{"formula": "Si3C2Ge", "sg": "Pmm2", "case": "+0.8% biaxial strain in the (010) plane", "xc": "DFT-PBEsol", "remark": "doubtful: the k-mesh, or the interpolation on it, may be too coarse", "maximum first-shell bond length around germanium [angstrom]": 2.401, "εzz (z normal to the (010) plane) [%]": -0.511}
{"formula": "GeSSe3Sn", "case": "2D form", "xc": "DFT-r2SCAN", "remark": "doubtful", "conduction band minimum below the vacuum level [eV]": 5.71}
{"formula": "MoS4W", "sg": "No. 187", "case": "-2% uniaxial strain parallel to [1-100]", "xc": "GFN1-xTB (tight binding)", "remark": "doubtful: it relaxed to a cell whose proportions differ from the given one's by over 8%", "energy relative to the unstrained structure [meV per atom]": 3.775, "σ (uniaxial, tension positive) [GPa]": -3.554}
{"formula": "Ge3MoSi3W2", "sg": "No. 107", "case": "+2% (001) biaxial strain", "xc": "DFT-r2SCAN", "atomic volume [Å³ per atom]": 14.7}
{"formula": "AgCu5Sn2", "sg": "Pmm2", "case": "+1.6% biaxial strain in the (001) plane", "xc": "PET-OMAD-S (machine-learned potential)", "atomic volume [Å³ per atom]": 14.7}
{"formula": "cuprite copper(I) oxide", "case": "+1.6% (001) biaxial strain", "xc": "CHGNet 0.3.0 (machine-learned potential)", "remark": "without LO-TO splitting", "ω_max(Γ) [1/cm]": 533, "observed": "unstrained Cu2O (cuprite, Pn-3m): highest zone-centre phonon = 605 cm⁻¹ (single crystal, infrared reflectance with Kramers-Kronig transformation)"}
{"formula": "Pb2ZnF6", "sg": "I4/mmm", "case": "at 2.5 GPa", "xc": "r2SCAN+rVV10", "atomic volume [Å³ per atom]": 13.1}
{"formula": "Hf3S4Se2", "sg": "No. 164", "case": "P-3m1 atomic arrangement with 33% mixed pairs", "xc": "HSE06@PBE", "calculated electronic band gap [eV]": 1.32}
{"formula": "MgSe3Zn2", "sg": "No. 71", "xc": "PET-OMAD-S (machine-learned potential)", "minimum optical phonon frequency ω_min at the Γ point (imaginary modes negative) [1/cm]": 43.65}
{"formula": "MoNbS4Se4W2", "sg": "No. 187", "xc": "GFN1-xTB (tight binding)", "elastic stiffness coefficient c33 [GPa]": 99.56, "elastic stiffness coefficient c44 [GPa]": 6.72}
{"formula": "Rb4HCl3", "sg": "P4/mmm", "xc": "DFT-PBE", "directionally averaged hole effective mass (harmonic mean) [m_e]": 2.142}
{"formula": "β-Sn3N4", "sg": "P63/m", "xc": "PBEsol+D3", "minimum optical phonon frequency ω_min at the Γ point (imaginary modes negative) [1/cm]": -110.2}
{"formula": "AuSbSn8", "sg": "No. 21", "case": "+3% (100) biaxial strain", "xc": "DFT-PBE", "⟨σ∥⟩ (tension positive) [GPa]": 1.576}
{"formula": "C3Si3Sn2Zr2", "sg": "No. 160", "xc": "MACE-MPA-0 (machine-learned potential)", "minimum optical phonon frequency ω_min at the Γ point (imaginary modes negative) [1/cm]": -47.46}
{"formula": "hcp vanadium", "xc": "DFT (LDA)", "⟨dNN⟩ [angstrom]": 2.543, "a [angstrom]": 2.543, "cell parameter along the c axis [angstrom]": 4.616, "⟨dNN⟩ (V site, 12-fold coordination) [angstrom]": 2.639}
{"formula": "GeRu4Si3", "sg": "No. 146", "case": "+1.5% (11-20) biaxial strain", "xc": "PET-OMat-S (machine-learned potential)", "energy relative to the unstrained structure [meV per atom]": 6.331, "⟨σ∥⟩ (tension positive) [GPa]": 4.884}
{"formula": "AlAgCu2", "sg": "P-3m1", "xc": "DFT-PBEsol", "longitudinal wave speed cL in a polycrystal [km s⁻¹]": 4.886, "polycrystalline shear wave velocity [km s⁻¹]": 2.368, "Debye temperature derived from elastic moduli [K]": 330.9}
{"formula": "AgAlCoTi", "sg": "No. 99", "xc": "EAM (force field)", "remark": "doubtful: it relaxed to a cell whose proportions differ from the given one's by over 8%", "minimum optical phonon frequency ω_min at the Γ point (imaginary modes negative) [1/cm]": 90.04}
{"formula": "β-germanium nitride", "xc": "DFT-PBE", "a [angstrom]": 8.157, "cell parameter along the c axis [angstrom]": 3.124, "density ρ [g/cc]": 5.054, "⟨dNN⟩ [angstrom]": 1.860, "shortest N–X distance (X in the first shell) [angstrom]": 1.858, "maximum first-shell bond length around nitrogen [angstrom]": 1.871, "observed": "a = 8.038, c = 3.074 Å (β); Ge3N4 (rhombohedral, R-3): density = 5.25 g/cm³ (pycnometry)"}
{"formula": "rutile tin dioxide", "sg": "No. 136", "case": "-0.75% uniaxial strain parallel to [001]", "xc": "rigid-ion Morse (force field)", "energy relative to the unstrained structure [meV per atom]": 0.751, "σ (uniaxial, tension positive) [GPa]": -2.659}
{"formula": "AsGaInSb", "sg": "No. 160", "xc": "DFT-PBEsol", "Voigt–Reuss–Hill shear modulus [GPa]": 28.49, "modulus of elasticity (Hill average) [GPa]": 72.58, "elastic stiffness coefficient c11 [GPa]": 97.11, "elastic stiffness coefficient c12 [GPa]": 34.83, "elastic stiffness coefficient c13 [GPa]": 28.17, "elastic stiffness coefficient c33 [GPa]": 105.0}
{"formula": "AlAsIn2P2", "sg": "No. 119", "xc": "DFT-PBE", "remark": "doubtful: it includes the strain energy of another functional's geometry", "ΔEf [eV atom⁻¹]": -0.35}
{"formula": "BaH2GeO4", "sg": "I-42d", "case": "at 6 GPa", "xc": "DFT-r2SCAN", "a [angstrom]": 7.440, "cell parameter along the c axis [angstrom]": 6.873, "density ρ [g/cc]": 4.818, "⟨dNN⟩ [angstrom]": 1.452, "⟨dNN⟩ (Ba site, 8-fold coordination) [angstrom]": 2.722}
{"formula": "silver aluminate", "sg": "No. 166", "xc": "DFT-r2SCAN", "atomic volume [Å³ per atom]": 10.4, "observed": "AgAlO2 (P63/mmc): volume = 11.09 Å³/atom (diffraction)"}
{"formula": "InGaPAs", "sg": "P3m1", "xc": "RPBE", "atomic volume [Å³ per atom]": 25.9}
{"formula": "GaNaSSe", "sg": "No. 160", "xc": "PBE+D3(BJ)", "density ρ [g/cc]": 3.595, "⟨dNN⟩ [angstrom]": 2.605, "a [angstrom]": 3.504, "cell parameter along the c axis [angstrom]": 26.55, "⟨dNN⟩ (Na site, 4-fold coordination) [angstrom]": 2.891}
{"formula": "As3BiFe4Li4", "sg": "No. 99", "case": "spin polarisation off", "xc": "AM05", "D(E) averaged from about 0.4 eV below to about 0.4 eV above EF [states/eV per atom]": 0.698, "energy relative to the ferromagnetically initialized state [meV per Fe atom]": 4.48}
{"formula": "PtGe2", "sg": "P6/mmm", "xc": "DFT-r2SCAN", "ΔEf [eV atom⁻¹]": 0.40}
{"formula": "Bi2GaO6Ru", "sg": "No. 123", "case": "external pressure of 8 GPa", "xc": "DFT-r2SCAN", "D(E) averaged from about 0.2 eV below to about 0.2 eV above EF [states/eV per atom]": 0.218, "spin polarisation near the Fermi level [%]": -60.83, "largest local magnetic moment (spin contribution) [μB]": 0.719}
{"formula": "wurtzite AlN", "sg": "P63mc", "case": "at 10 GPa", "xc": "MEAM (force field)", "incompressibility [GPa]": 285, "observed": "AlN (P63mc) at ambient pressure: bulk modulus = 201 GPa (ceramic, hot pressed, 1% porosity)"}
{"formula": "Mg3O4Zn", "sg": "No. 164", "case": "P-3m1 atomic arrangement with 25% mixed pairs", "xc": "SevenNet-l3i5+D3(BJ) (machine-learned potential)", "ΔEf [eV atom⁻¹]": -2.41}
{"formula": "MoO6W", "sg": "No. 129", "case": "+1% (001) biaxial strain", "xc": "DFT-r2SCAN", "a [angstrom]": 5.347, "cell parameter along the c axis [angstrom]": 7.960, "density ρ [g/cc]": 5.483, "⟨dNN⟩ [angstrom]": 1.820, "shortest W–X distance (X in the first shell) [angstrom]": 1.744, "maximum first-shell bond length around tungsten [angstrom]": 1.914}